Computed values

At the PET-MAD-S 1.6 (machine-learned potential) level, BaSeS [Cc] shows a G<sub>H</sub> of 12.33 GPa, an aggregate Young's modulus Y (VRH) of 32.97 GPa, a highest zone-center phonon frequency of the computed cell of 363.2 cm-1, an E<sub>mix</sub> (ref. BaS<sub>2</sub> and BaSe<sub>2</sub>, both C2/c) of 21.33 meV atom⁻¹, a Voigt-Reuss-Hill Poisson ratio ν<sub>VRH</sub> of 0.337 and an aggregate compressional wave velocity V<sub>P</sub> of 3.401 km s⁻¹.
At the PBE+D3(BJ) level, a sheet of ordered InSe<sub>0.5</sub>S<sub>0.5</sub> [P-3m1] (thickness of 3 layers) shows a nearest-neighbor distance averaged over all atoms of 2.596 Å, a height difference Δz between the highest and lowest atoms of 21.71 Å and a mean layer spacing of 8.220 Å.
At the DFT (PBEsol) level, MoPt2-type VNi<sub>2</sub>(0 1 0) surface (3.5 Å thick film) shows a γ<sub>surf</sub> of 3.23 J m⁻².
At the SevenNet-0 (machine-learned potential) level, orthorhombic MnP(0 0 1) surface (5.8 Å thick film) shows a γ<sub>surf</sub> of 1.46 J m⁻².
At the DFT (PBE) level, a Nb<sub>Hf</sub> center in Hf<sub>2</sub>Au [I4/mmm] (Nb doping level: 5.56%) shows a cell length a of 3.247 Å, a lattice constant c of 11.68 Å, an avg. dopant–NN distance (12 neighbors) of 3.089 Å and a relative variation of the volume per atom of -0.570 %.
According to PBE+D3(BJ), a sheet of Hf<sub>2</sub>ZrS<sub>4</sub>Se<sub>2</sub> [C2/m] (1-layer) has a directionally averaged hole effective mass (harmonic mean) of 0.219 m_e.
At the DFT (PBEsol) level, NiP<sub>2</sub>O<sub>6</sub>(11-20) surface [P-31m] (6.7 Å thick film) (remark: not the ground state) shows an electron affinity of 6.05 eV.
According to DFT (PBEsol), ordered In<sub>0.5</sub>Ga<sub>0.5</sub>As<sub>0.75</sub>Sb<sub>0.125</sub>P<sub>0.125</sub> [Pm] has an E<sub>mix</sub> (ref. In<sub>2</sub>Ga<sub>2</sub>As<sub>3</sub>Sb and In<sub>2</sub>Ga<sub>2</sub>As<sub>3</sub>P, both R3m) of 3.722 meV atom⁻¹.
At the DFT (PBE) level, a Cd<sub>Mn</sub> center in MnTe [P-3m1] (substituted fraction x = 1/18) shows a density of electronic states g(E) within roughly 0.4 eV on either side of the Fermi level of 0.406 states/eV per atom, a spin polarization around the Fermi energy of -0.95 %, a M<sub>tot</sub> per cell of 4.848 μ_B and a largest single-site spin moment (m<sub>max</sub>) of 3.907 μ_B.
At the DFT-LDA level, a sheet of VF<sub>4</sub> shows a calculated maximum gap around the Fermi energy of 2.697 eV and a calculated occupied-unoccupied gap of 0.219 eV.
At the DFT (PBE) level, a neutral V<sub>C</sub> center (next to 4 Hf and 2 Zr) in Hf<sub>3</sub>ZrC<sub>3</sub>N [Pmmm] (32-atom cell, μ<sub>i</sub> = μ<sub>i</sub>(pure element)) shows a formation energy of 1.33 eV.
At the DFT-LDA level, Ta<sub>5</sub>NbN<sub>6</sub>(10-10) surface [P-62m] (4.5 Å thick film) (remark: doubtful: it includes the strain energy of another functional's geometry) shows a γ<sub>surf</sub> of 3.97 J m⁻².
According to DFT (PBE), ordered Hf<sub>0.5</sub>Zr<sub>0.5</sub>O<sub>2</sub>(1 1 0) surface [I4<sub>1</sub>/a] (7.1 Å thick film) has a γ<sub>surf</sub> of 1.00 J m⁻².
According to DFT (PBE), Sc<sub>2</sub>Se<sub>2</sub>Te(1 0 0) surface [I-4m2] (4.1 Å thick film) has an electron affinity of 4.34 eV.
According to DFT (PBEsol), Ti<sub>3</sub>CN<sub>2</sub>(1 0 0) surface [C2/m] (4.5 Å thick film) has a γ<sub>surf</sub> of 3.69 J m⁻².
According to DFT (r2SCAN), the (11-20) surface of CuPt-ordered Ga2PAs [R3m] (5.9 Å film) has a nearest-neighbor distance averaged over all atoms of 2.364 Å, a distance between the top and bottom atomic planes of the slab of 4.486 Å and a shortest interatomic distance of 2.318 Å.
According to DFT (PBEsol), the (11-20) surface of Sr2OS [R-3m] (7.9 Å film) has an electron affinity of 2.00 eV.
According to HSE06@PBE, Li<sub>2</sub>GeO<sub>3</sub>(1 0 0) surface [Cmc2<sub>1</sub>] (4.8 Å thick film) has a calculated energy band gap of 5.51 eV. Measurements on bulk Li2GeO3 (Cmc21) find an optical gap of 6.0 eV.
At the WC level, the (010) surface of CSi7 [Cm] (5.4 Å film) shows a density of electronic states g(E) within roughly 0.2 eV on either side of the Fermi level of 0.214 states/eV per atom.
At the TPSS level, ordered Si<sub>0.5</sub>Sn<sub>0.5</sub>(0001) surface [P6<sub>3</sub>/mmc] (H-terminated 13.8 Å slab) shows an electron affinity of 4.07 eV.
According to DFT (PBE), TiAg(1 0 0) surface [P4/nmm] (5.7 Å thick film) (remark: doubtful: it includes the strain energy of another functional's geometry) has a γ<sub>surf</sub> of 1.55 J m⁻².
According to DFT (PBEsol), the (0 0 1) facet of TiO<sub>2</sub>(B) (12.5 Å thick film) has an electron affinity of 4.41 eV. Measurements on TiO2 (phase not stated) find an electron affinity of 4.2 eV (approximate, solar cell photoanode).
At the DFT (PBE) level, Ta<sub>3</sub>Pb<sub>3</sub>Se<sub>4</sub>S<sub>2</sub> [P321] (remark: doubtful) shows a density of electronic states g(E) within roughly 0.4 eV on either side of the Fermi level of 0.358 states/eV per atom.
According to hybrid DFT (HSE06), BiSbSeTe<sub>2</sub> [R3m] has a calculated energy band gap of 0.47 eV.
At the PET-OMat-S (machine-learned potential) level, a neutral V<sub>Si</sub> center (next to 1 Si) in Ba<sub>5</sub>Si<sub>3</sub> [P4/ncc] (32-atom supercell, Si-rich conditions) shows a formation energy of 1.34 eV.
According to DFT (PBE), a S<sub>Se</sub> center (next to 2 Mo and 1 W) in NbW<sub>2</sub>MoSe<sub>8</sub> [Pmm2] (substituted fraction x = 1/16) (remark: doubtful) has a density of electronic states g(E) within roughly 0.4 eV on either side of the Fermi level of 0.264 states/eV per atom.
At the DFT (PBEsol) level, InAlO<sub>3</sub>(11-20) surface [R3m] (9.7 Å thick film) shows a γ<sub>surf</sub> of 1.42 J m⁻².
According to HSE06@PBE, a sheet of ordered Sn<sub>0.75</sub>Si<sub>0.25</sub>S<sub>2</sub> [C2/m] (thickness of 2 layers) has a calculated minimum direct energy gap of 2.004 eV.
At the PW91 level, a neutral Te-on-Na antisite in NaSbTe2 [R-3m] (28-atom cell, from the pure elements) (remark: doubtful: it includes the strain energy of another functional's geometry) shows a formation energy of 2.05 eV.
At the DFT-LDA level, HfTaN2 [P-6m2] shows a density of electronic states g(E) within roughly 0.2 eV on either side of the Fermi level of 0.318 states/eV per atom and a ⟨v<sub>F</sub>⟩ of 5.016 10⁵ m/s.
At the hybrid DFT (HSE06) level, an As<sub>S</sub> center in hexagonal CdS (doped with 5.56% arsenic and biaxially strained by -0.8% in the (0001) plane) shows a calculated maximum gap around the Fermi energy of 0.987 eV, a calculated occupied-unoccupied gap of 0.552 eV, a M<sub>tot</sub> per cell of 1 μ_B and a largest single-site spin moment (m<sub>max</sub>) of 0.280 μ_B. Experimentally, undoped CdS (wurtzite, P63mc) has a band gap of 2.42 eV (at Γ).
According to DFT (PBE), NbWO<sub>4</sub>(1 0 0) surface [I-4m2] (6.0 Å thick film) has a nearest-neighbor distance averaged over all atoms of 1.959 Å, a distance between the top and bottom atomic planes of the slab of 5.324 Å and a shortest interatomic distance of 1.873 Å.